When a (10-10) slab of GaSe (gallium(II) selenide) [P63/mmc] (13.1 Å thick layer) is calculated with LDA (remark: doubtful: it includes the strain energy of another functional's geometry), the surface energy σ is 0.55 J m⁻².
We ran PBE on a (010) slab of Al1 Ga2 N3 [Imm2] (14.3 Å thick layer) and found that its surface energy σ is 1.72 J m⁻².
We ran LDA on a (11-20) slab of Mo1 Nb3 W2 [P3m1] (6.8 Å thick layer) and found that its E_vac − E_F is 4.87 eV.
As measured, bulk MoSe2 (P63/mmc) has a smallest direct gap of 1.47 eV (single crystal, optical absorption). When a sheet of 3R-molybdenum diselenide (layer number N = 1) is calculated with HSE06@PBE, the calculated E_g^dir is 1.946 eV.
When BaSe (cubic, Fm-3m) is measured, the electron affinity is 0.95 eV (298 K). We ran r²SCAN+D3(BJ) on a (001) slab of NaCl-type barium selenide (6.7 Å thick layer) and found that its CBM depth below vacuum is 1.84 eV.
We ran r²SCAN on a (001) slab of HfO2 (hafnia) [Pbca] (15.2 Å thick layer) and found that its ⟨d_NN⟩ is 2.052 Å, its vertical distance between the film's topmost and bottommost nuclei is 14.33 Å and its min. internuclear distance is 1.951 Å.
We ran PBEsol on a (100) slab of Ce1 Co2 Si2 [I4/mmm] (5.8 Å thick layer) (remark: doubtful) and found that its electronic DOS in a window of about ±0.2 eV centered on the Fermi energy is 1.760 states/eV per atom.
In experiments on Sn (I41/amd), the mean surface energy is 0.685 J/m² (solid-vapour, at the melting point). We ran PBE on a (001) slab of beta-tin [I41/amd] (12.9 Å thick layer) and found that its surface energy σ is 0.36 J m⁻².
We ran PBE on a Br dopant on a S site (Br_S) in a sheet of Ga1 In1 S1 Se1 (sublattice concentration 1/9) (remark: doubtful) and found that its net spin magnetization integrated over the cell is 0.484 Bohr magnetons and its max. atomic spin moment m_s is 0.038 Bohr magnetons.
We ran PBEsol on Ga1 In3 P2 Sb2 [Cmm2] and found that its maximum zone-centre phonon frequency ω_max of the modelled cell is 294.7 1/cm and its enthalpy of mixing ΔH_mix from the P-43m end members In3GaP4 and In3GaSb4 is 53.23 meV/atom.
We ran r²SCAN on a (11-20) slab of ordered AlP0.75Sb0.25 [R3m] (8.0 Å thick layer) and found that its calculated band gap is 1.10 eV.
We ran LDA on the (11-20) surface of BiSb [R3m] (6.6 Å film) and found that its CBM depth below vacuum is 4.55 eV.